NaCdSb in Pnma, +1.2% biaxial strain in the (100) plane by SevenNet-0 (machine-learned potential) -> energy relative to the unstrained cell 1.102 meV/atom, mean in-plane stress, positive in tension 0.519 GPa
MoO12W3 in Amm2, uniaxial strain ε = -1.2% along [010] by PBE -> calculated band gap 0.35 eV
MoSe6SnZr in P3m1 by PBEsol -> density of states within about 0.2 eV of the Fermi level 0.267 states/eV per atom
FeNa4O3 in Cc, spin-polarized, FM by HSE06 -> largest spin moment on one atom 3.574 μB
FeB-type HfSi in Pnma by PBE -> volume 17.1 Å³ per atom [measured: volume 16.97 Å³/atom (diffraction)]
Li3VO4 in Pmn21 by PBE+U -> net moment 0.00 μB per atom
TeMoN2Br2 in P-6m2 by PBE -> density 6.072 g/cm³, mean distance to the nearest neighbour 2.369 Å, lattice constant a 3.438 Å, lattice constant c 10.99 Å, mean distance from the Te site to its 6 nearest neighbours 3.078 Å
Si2TiZr in Pmc2_1, +1% [001] uniaxial strain, lateral dimensions fixed by PBE -> density of states within about 0.2 eV of the Fermi level 0.298 states/eV per atom
C2MoSiTi2 in P6_3mc by PET-MAD-S 1.6 (machine-learned potential) -> lowest optical phonon at the zone centre (negative if imaginary) 79.85 cm⁻¹
CdLi2P2Zn in R3m, +2% equibiaxial strain in (0001) by GW (G₀W₀@PBE) -> calculated band gap 1.44 eV
AlSb in F-43m by RPBE+D3 -> volume 29.6 Å³ per atom [measured: volume 28.86 Å³/atom (diffraction)]
CsLaHf2O6 in P4/mmm by MACE-MPA-0 (machine-learned potential) -> volume 14.5 Å³ per atom
Cl3Mn2N3Sc2 in P-6m2 by LDA -> net moment 0.67 μB per atom
PbSeTeZn in R3m, cell parameters taken from PbSnSeTe by PBE (remark: without LO-TO splitting) -> top optical phonon 160 cm⁻¹
rock-salt FNa in Fm-3m by SCAN -> volume 11.8 Å³ per atom [measured: volume 12.49 Å³/atom (341 K, diffraction)]
Al2AsSb in P3m1 by PBE+D3 (remark: without LO-TO splitting) -> top optical phonon 352 cm⁻¹
CdS2Zn in P3m1 by Stillinger-Weber (force field) -> volume 22.2 Å³ per atom
VMoN2 in P-3m1, +1.2% biaxial strain in the (0001) plane by PBEsol -> lattice constant a 2.816 Å, lattice constant c 5.413 Å, density 7.814 g/cm³, mean distance to the nearest neighbour 2.091 Å, shortest distance from N to its first shell of neighbours 2.066 Å, longest distance from N to its first shell of neighbours 2.167 Å
AgBiI4 in Imma, shear strain of +3% between the [100] and [001] directions by vdW-DF (remark: doubtful) -> mean electron mass 0.45 electron masses
Bi3S6Sb, freestanding sheet by PET-OMAD-S (machine-learned potential) -> energy of formation -0.35 eV per atom
MnFe2Ni in C2/m, -1% biaxial strain in the (001) plane by PET-OMat-S (machine-learned potential) -> volume 11.1 Å³ per atom
AsClGaLi in I2_12_12_1, P = 1.5 GPa by PBE -> lattice constant a 5.862 Å, lattice constant b 5.953 Å, lattice constant c 10.27 Å, density 3.466 g/cm³, mean distance to the nearest neighbour 2.383 Å, shortest distance from As to its first shell of neighbours 2.366 Å
Y2InGaO6 in P-6m2, at 2 GPa by PBEsol -> calculated band gap 2.37 eV
Hf2Au3Ga3 in Amm2, -1.6% uniaxial strain along [001] by MACE-MPA-0 (machine-learned potential) -> energy relative to the unstrained cell 0.623 meV/atom, uniaxial stress, positive in tension -0.780 GPa
NiC in Fm-3m by AM05 (remark: without LO-TO splitting) -> top optical phonon 116 cm⁻¹
Ti4C3N in Pm-3m by PBE -> density of states within about 0.2 eV of the Fermi level 0.225 states/eV per atom, shear modulus (Hill average) 194.6 GPa, Young's modulus (Hill average) 466.6 GPa, elastic constant C11 531.4 GPa, elastic constant C12 121.9 GPa, elastic constant C44 188.1 GPa
Si7C3 in Imm2, at 4 GPa by PBEsol -> lattice constant a 3.248 Å, lattice constant b 3.428 Å, lattice constant c 24.77 Å, density 2.802 g/cm³, mean distance to the nearest neighbour 2.013 Å, shortest distance from C to its first shell of neighbours 1.902 Å
Mo2NbS8W in Pmm2, shear strain of +1.5% between the [100] and [001] directions by GFN1-xTB (tight binding) -> density of states within about 0.4 eV of the Fermi level 0.363 states/eV per atom, energy relative to the unstrained cell 0.690 meV/atom, shear stress 0.863 GPa
AlAs7In6 in I-4m2, cell parameters taken from In6AlP7 by LDA -> mean distance to the nearest neighbour 2.491 Å, mean distance from the As site to its 4 nearest neighbours 2.501 Å
CoNi3Pt4Si8 in Pm by PET-OMat-S (machine-learned potential) -> volume 13.7 Å³ per atom
S2SeSn4Te in Pm, -2.4% equibiaxial strain in (001) by rVV10 -> volume 28.1 Å³ per atom
Al2In2N3Sb in P3m1 by r²SCAN -> density of states within about 0.2 eV of the Fermi level 0.121 states/eV per atom